{"compound": "zabuyelite (Li2CO3)", "space_group": "C2/c", "system": "+1.6% biaxial strain in the (001) plane", "method": "PBEsol", "atomic volume [Å³/atom]": 9.7, "expt.": "unstrained Li2CO3 (C2/c): volume = 9.74 Å³/atom (diffraction)"}